Computed values

Be2AlPN4 (Pmn21) | r2SCAN+rVV10 | calculated VBM–CBM gap 5.70 eV
NiCu₂In₅Sn (P3m1, #156), (0001)-oriented surface, slab: large | DFT-r2SCAN | ΔE_ads(COOH) at the r²SCAN level -0.57 eV | ΔE_ads(HCOO) at the r²SCAN level -1.45 eV | r2SCAN adsorption energy difference (COOH minus HCOO) 0.88 eV
γ-CuBr (F-43m) | r2SCAN+rVV10 | K_0 54 GPa; vs experiment: bulk modulus = 36.6 GPa (powder, high-pressure neutron diffraction)
NaLa₃Tl₄ (Im3̄m, #229), (110)-oriented surface | RPBE (remark: on the LaTl side of (110), next to La and Tl, at a higher saddle than the lowest, with the bond at 1.36 Å) | transition-state energy E_TS for dissociative adsorption of N₂ with the RPBE functional 0.07 eV
VW₄ (I4/mmm, #139) | DFT-r2SCAN | modulus of rigidity (G) 133 GPa | elastic modulus 346 GPa
Sc3MgCu4 (Im-3m), (110) surface | DFT-r2SCAN | surface formation energy 1.29 J/m^2
Ba₂Bi₂O₅ (P2₁/c, #14), (100)-oriented surface | DFT-r2SCAN | valence band maximum below the vacuum level 5.00 eV
Ni₃MnO₆ (R3, #146), (101̄7)-oriented surface | r2SCAN+U (remark: may be polar) | surface formation energy 1.40 J/m^2
YSc₂O₄ (Cmcm, #63), (023)-oriented surface | DFT-r2SCAN | surface formation energy 1.26 J/m^2
TiTaS (Pmm2) | DFT-r2SCAN | modulus of rigidity (G) 76 GPa | elastic modulus 186 GPa
Cu₂ZnSnSe₃S (P1, #1) | DFT-r2SCAN | density ρ 5.42 g/cm3 | formation energy ΔE_cp relative to the most competing phases 16 meV/atom | cohesive energy 3.38 eV per atom
Cs₅Y₆CuSe₁₂ (P2₁/m, #11) | r2SCAN+rVV10 | elongation of the equilibrium morphology 1.11 | flatness of the Wulff construction 1.65 | surface area fraction of the dominant form on the equilibrium crystal shape 44 % | surface energy weighted by Wulff facet area fractions 0.49 J/m^2 | E_form (5 nm NP) -1.805 eV per atom | Wadell sphericity of the Wulff polyhedron 0.85
CuZn₅S₅Br (Pmc2₁, #26) | DFT-HSE06 | calculated direct band gap 2.14 eV
Be₉C₃N₂ (Pnnm, #58) | DFT-r2SCAN | K_0 205 GPa
SrTi₃SiN₂ (P4/nmm, #129), (001)-oriented surface | DFT-r2SCAN | surface formation energy 0.33 J/m^2
Sr₈Ru₁₅P₁₆ (P4̄m2, #115), (001)-oriented surface, slab: large | RPBE | ΔE_H (RPBE) -0.32 eV | CH₃ adsorption energy (RPBE) 0.43 eV | relative adsorption energy E_ad(H) − E_ad(CH₃) at the RPBE level -0.76 eV
LiSiB (P6₃mc, #186) | DFT-r2SCAN | K_0 119 GPa
Mg2HfSn3I14 (P1) | G0W0 with spin-orbit coupling | calculated VBM–CBM gap 3.04 eV
HfNb₂C₃ (P6₃/mmc, #194) | DFT-r2SCAN | density ρ 9.54 g/cm3 | formation energy ΔE_cp relative to the most competing phases 70 meV/atom | cohesive energy 7.74 eV per atom | density of states at the Fermi energy 0.28 per eV per atom
ScTe2 (Pa-3) | r2SCAN+rVV10 (remark: the magnetic order is undecided) | max. atomic moment 0.12 Bohr magnetons | μ_0M 0.07 T | absolute value of the spin polarization at E_F 39 % | energy gain of the FM state over the most stable alternative spin configuration 3 meV per magnetic atom
RbSc2Hf4B10O2 (P3m1) | DFT-r2SCAN | net spin moment 0.00 μ_B/atom
Pt3AlGeSi (P21/c), (001) surface | DFT-r2SCAN | work function 4.37 eV
Ag3Zn (P63/mmc), (0001) surface | DFT-r2SCAN | surface formation energy 0.95 J/m^2
Nb₂ReRuAu₂ (Pmma, #51) | DFT-PBEsol | average volume per atom 16.2 Å³ per atom